Calculated properties

In the lab, Co2FeGa (Fm-3m) shows a band gap of 0 eV (metallic, no gap). When Co2FeGa (P4/mmm) is calculated with r²SCAN+SOC, the theoretical E_gap is 0.0 eV.
When LuSbO4 (P2/c) is calculated with MACE-MPA-0 (machine-learned potential), the bulk elastic modulus is 134 GPa.
Experiment gives KBr (NaCl type, Fm-3m) a cohesive energy of 3.08 eV per atom. We ran AFQMC on KBr (Cmcm) and found that its cohesive energy per atom is 3.038 eV/atom.
We ran revTPSS on WTaCN (Pmn2₁) and found that its DOS within ~0.2 eV of EF is 0.281 states/eV per atom.
Experimentally, unstrained SiS2 (bulk chain structure of edge-sharing tetrahedra, Ibam) has a highest zone-centre phonon of 630 cm⁻¹ (Raman). When CdI2-type SiS2 (P-3m1) (+1% uniaxial strain along [11-20], other dimensions held) is calculated with PET-OMat-S+D3(BJ) (machine-learned potential) (remark: without LO-TO splitting), the top zone-centre optical mode is 569 cm-1.
When HfTiS2Se2 (P1) is calculated with PET-OMAD-S+D3(BJ) (machine-learned potential), the cell volume per atom is 20 Å^3/atom.
When CsAuF6 (R-3) is calculated with r²SCAN+D3(BJ)-ATM, the lowest zone-center optical phonon frequency (negative if imaginary) is 68.95 cm-1, the mean high-frequency relative permittivity is 2.476, the n_avg (long-wavelength limit, mean over directions) is 1.574 and the double refraction (ne − no) is 0.013.
When Zn₂AuCa₂ (Immm) is calculated with PET-OMat-S (machine-learned potential), the formation energy from the elements is -0.5 eV/atom.
When Al₃Co₄W (I4/mmm) (on the lattice of WRu4Al3) is calculated with SevenNet-l3i5 (machine-learned potential), the lowest zone-center optical phonon frequency (negative if imaginary) is 38.05 cm-1.
We ran HSE06 hybrid DFT on AgIr₂In₃ (P4/mmm) and found that its bulk elastic modulus is 120 GPa.
We ran HSE06 hybrid DFT on HgPbS2 (P-4m2) (at 2 GPa) and found that its cell volume per atom is 29 Å^3/atom.
We ran rVV10 on CuSiS₃ (Pmma) and found that its cell volume per atom is 21 Å^3/atom.
We ran r2SCAN meta-GGA on Ag₅Cr (Cmmm) and found that its DOS within ~0.4 eV of EF is 0.276 states/eV per atom, its highest Gamma-point phonon wavenumber of the calculated cell is 186.6 cm-1 and its largest on-site spin moment is 4.119 Bohr magnetons.
When ZrHfH₄ (P4/mmm) is calculated with HSE06 hybrid DFT (remark: doubtful: it includes the strain energy of another functional's geometry), the ΔH_mix relative to ZrH₂ (I4/mmm) and HfH₂ (I4/mmm) is -1.115 meV per atom.
When In₂AuAsTe₂ (I-4m2) is calculated with r2SCAN meta-GGA, the cell volume per atom is 32 Å^3/atom.
When SnCoCl₅F (P1) (at 1 GPa) is calculated with HISS, the cell volume per atom is 21 Å^3/atom.
When VAl₂Ga₃Fe₆ (Immm) is calculated with r2SCAN meta-GGA (remark: doubtful: it relaxed to a cell whose proportions differ from the given one's by over 8%), the cell volume per atom is 13 Å^3/atom.
We ran r2SCAN meta-GGA on NbYS₄ (C2/c) and found that its conduction-band effective mass is 0.43 m₀.
When YScCu2O2Te2 (P4mm) is calculated with SevenNet-0+D3(BJ) (machine-learned potential), the bulk elastic modulus is 81 GPa.
When CuAg₂Mo₂ (I4mm) (at 4 GPa) is calculated with DFT (PBEsol), the DOS within ~0.2 eV of EF is 0.670 states/eV per atom.
We ran DFT (PBEsol) on MoWSi₂ (P4mm) and found that its orientation-averaged ρλ product is 22.67 10⁻¹⁶ Ω m², its in-plane ρλ product is 21.72 10⁻¹⁶ Ω m², its ρλ along the c-axis is 24.82 10⁻¹⁶ Ω m², its ν (Hill average) is 0.228, its longitudinal acoustic velocity (polycrystalline average) is 6.775 km s⁻¹ and its polycrystalline shear wave velocity is 4.022 km s⁻¹.
When InAu₂Y₂ (Cmmm) is calculated with r²SCAN+SOC, the formation energy from the elements is -0.9 eV/atom.
We ran DFT-LDA on AuCaSrP (F-43m) and found that its cell volume per atom is 23 Å^3/atom.
When PtCo₂Ti (Cmmm) is calculated with r2SCAN meta-GGA (remark: doubtful), the cell length a is 5.218 angstrom, the lattice constant b is 5.221 angstrom, the unit cell dimension c is 3.790 angstrom, the ρ is 11.61 g cm⁻³, the average nearest-neighbor distance is 2.609 angstrom and the mean separation ⟨d⟩ between platinum and its 12 closest neighbors is 2.633 angstrom.